Simulation summary

With DFT-PBEsol, we obtain for KBrF6 (potassium hexafluorobromate) (R-3m, no. 166) (remark: without LO-TO splitting) a highest-frequency Γ mode without LO–TO splitting of 559 1/cm. Experimentally, KBrF6 (R-3) has a highest zone-centre phonon of 566 cm⁻¹ (powder, Raman spectroscopy at room temperature).

Calculations on YCu4Zn2 (I4/mmm) with DFT-r2SCAN yield an atomic volume of 14.4 Å3/atom.

Calculations on FrCsAgInCl6 (F-43m, no. 216) with DFT-r2SCAN yield a theoretical minimum direct band gap of 1.618 eV.

With DFT-PBEsol, we obtain for beta-BaHfP2O8 an electron effective mass m* of 0.69 mₑ.

With rev-vdW-DF2, we obtain for MgSn3O4 (Cmcm) (on the lattice of MgZn3O4) a D(E) averaged from about 0.4 eV below to about 0.4 eV above E_F of 0.213 states/eV per atom.

Calculations on YInGaAlN4 (Pm, no. 6) with DFT-r2SCAN yield a lattice constant a of 4.525 angstrom, a unit-cell parameter b of 3.375 angstrom, a lattice constant c of 7.070 angstrom, a mass per unit volume of 5.481 g cm⁻³, a mean distance to the closest neighbouring atom of 1.986 angstrom and a conventional-cell β of 90.06 degrees.

With BEEF-vdW, we obtain for TiV2SiC4 (P3m1, no. 156) a formation energy from the elements of -0.02 eV atom⁻¹.

Calculations on In2Ga2STe3 (P3m1) (+1.5% biaxial strain in the (0001) plane) with rVV10 yield an atomic volume of 32.6 Å3/atom.

With MACE-MPA-0 (machine-learned potential), we obtain for Ge5SSe3Te (R3m, no. 160) (at 6 gigapascals) (remark: doubtful: this method may have relaxed the cell to another structure than the given one) an atomic volume of 21.1 Å3/atom.

With DFT (LDA), we obtain for N2Se3O (Cc, no. 9) a theoretical minimum direct band gap of 1.695 eV.

With PET-OMAD-S (machine-learned potential), we obtain for InAlBP3 (Pmn21) (remark: without LO-TO splitting) a highest-frequency Γ mode without LO–TO splitting of 675 1/cm.

Calculations on the potassium calcium antimonide KCaSb (P63/mmc, no. 194) with PBE0-1/3 yield a theoretical minimum direct band gap of 2.276 eV.

With DFT-HSE06, we obtain for MgZrZnSn (Pmmm) a theoretical energy gap of 0.00 eV.

Calculations on Mg6InSn (P4/mmm) with DFT-PBEsol yield a bulk resistivity at room temperature of 7.8 μΩ-cm.

With DFT-r2SCAN, we obtain for intermetallic MoW3 (Immm, no. 71) (in the unit cell of TaW3) a mean distance to the closest neighbouring atom of 2.766 angstrom and a ⟨d⟩ from the Mo site to its 8 NNs of 2.768 angstrom.

Calculations on intermetallic LaCuGa2 (R-3m, no. 166) with DFT-HSE06 yield an atomic volume of 21.2 Å3/atom.